DFT results

formula, symmetry, system, measured, functional, remark, result
Pt2Si3, Pnma, -, -, DFT-r2SCAN, -, bulk modulus K 165 GPa
α-yttrium disilicate, -, -, "density 4.18 g/cm³ (α, theoretical (X-ray) density)", r2SCAN+rVV10, -, calculated density 4.41 g cm⁻³; energy above the convex hull of competing phases -27 meV per atom; cohesive energy (E_coh) 7.03 eV per atom
Ba3HfNb4O15, P4bm, -, -, DFT-r2SCAN, -, volume per atom 14.1 Å3/atom
Y4Au3ZnPb4, P-43m, -, -, DFT-r2SCAN, -, volume per atom 26.0 Å3/atom
TaWSe4, P-3m1, -, -, r2SCAN+D4, -, bulk modulus K 45 GPa
Tl2Zn5Te6, Pm, -, -, r2SCAN+rVV10, -, total magnetic moment per atom 0.00 Bohr magnetons per atom
cadmium hydroxyfluoride, P2_12_12_1, -, -, r2SCAN+rVV10, -, electron density-of-states effective mass 0.38 m_0; DOS effective mass m_d* for holes 10.07 m_0; closest approach in energy of the next band to the lowest conduction band in the vicinity of the CBM 3.93 eV; lightest principal electron mass 0.36 m_0; effective electron mass m_n* in the direction of largest mass 0.41 m_0; magnitude of the exchange splitting of the conduction band edge 0.00 eV
half-Heusler TiCoSb, F-43m, slab: large, -, DFT-r2SCAN, −0.73 eV on another face, difference in adsorption energies (H minus N) at the r²SCAN level 0.08 eV
wurtzite magnesium telluride(11-20) surface, -, -, -, r2SCAN+rVV10, -, γ_surf 0.44 J/m2
tungsten disilicide(13-1) surface, C2/c, -, WSi2 (I4/mmm): work function 4.62 eV, DFT-r2SCAN, -, work function 4.77 eV
Ca4PdO5, I4/m, no spin, -, r2SCAN+rVV10, -, ΔH_f -2.63 eV per atom
ordered CuGaTe0.5Se1.5(110) surface, C2, -, -, DFT-r2SCAN, -, γ_surf 0.44 J/m2
CaInS2Cl, P3m1, -, -, DFT-HSE06, -, volume per atom 28.0 Å3/atom
In2(CN2)3, P321, (01-11) surface, -, r2SCAN+rVV10, may be polar, γ_surf 0.72 J/m2
Sr3As2O6, R-3c, -, -, DFT-r2SCAN, -, ΔH_f -2.46 eV per atom
ordered KHf0.75Ti2.25N4, Pm, compare: mixture, -, DFT-PBEsol, -, PBEsol equilibrium volume 11.50 Å3/atom; PBEsol formation enthalpy ΔH_f at 0 K -1.466 eV per atom
ZnAu2SiSe4, I-4, -, -, DFT-HSE06, -, calculated min. direct gap 0.84 eV; calculated fundamental gap including spin–orbit effects 0.78 eV
Y7Ga16Sb, Cm, -, -, DFT-r2SCAN, -, ΔH_f -0.61 eV per atom
Bi2W4Se5S3Br3Cl3, P3, (0001) surface, -, DFT-r2SCAN, -, γ_surf 0.02 J/m2
CsTh2Zr3N6, P-3m1, -, -, r2SCAN+rVV10, -, modulus of rigidity 83 GPa; modulus of elasticity 211 GPa
LaY10Ta4TcO28, P2, -, -, DFT-r2SCAN, -, total magnetic moment per atom 0.00 Bohr magnetons per atom
CaB2C2, I4/mcm, -, -, DFT-HSE06, -, calculated min. direct gap 1.65 eV; calculated density 2.70 g cm⁻³; energy above the convex hull of competing phases -61 meV per atom
ordered In0.5Al0.5P, I-42d, -, "In0.5Al0.5P (alloy, F-43m): smallest direct gap 2.61 eV (film, 6e+17 carriers per cm³, p-type cladding layer in laser structure, photoreflectance), smallest direct gap 2.69 eV (film, 5 K)", DFT-HSE06, -, calculated min. direct gap 2.35 eV; calculated fundamental gap including spin–orbit effects 2.33 eV
Gd2Ti2O5Se2, I4/mmm, -, -, DFT-HSE06, -, calculated VBM–CBM gap 1.27 eV
Ta3Ru2P2, P4/mmm, interstitial He, -, DFT-r2SCAN, in a cell of 14 atoms, He binding energy (one added atom) -0.84 eV; V(host + one He atom) − V(host) 93.1 Å3
La2BiO2, Cmce, -, -, HSE06 with spin-orbit coupling, -, minimum direct gap minus fundamental gap from HSE06 with spin-orbit coupling 0.19 eV; E_g(HSE06) − E_g(HSE06+SOC) 0.10 eV
Ca2NiCu2, Immm, -, -, DFT-r2SCAN, -, total magnetic moment per atom 0.00 Bohr magnetons per atom
Ba4Ag2SiSe, P4/mmm, -, -, DFT-r2SCAN, -, total magnetic moment per atom 0.00 Bohr magnetons per atom
Ba2BiI, R-3m, H interstitial (H_i), -, "the study of a defect (r2SCAN, against HSE06's band edges)", -, "defect formation energy (DFE) with E_F at the center of the band gap, under defect-favoring growth conditions 1.26 eV"
Mg2TlSn2As5, C222, -, -, DFT-HSE06, -, calculated min. direct gap 0.70 eV; calculated fundamental gap including spin–orbit effects 0.58 eV
RbTl3V2O7, P3m1, -, -, DFT-r2SCAN, -, calculated density 6.22 g cm⁻³; energy above the convex hull of competing phases 47 meV per atom; cohesive energy (E_coh) 4.76 eV per atom
HfTi2VO6, R3, -, -, DFT-r2SCAN, -, volume per atom 11.0 Å3/atom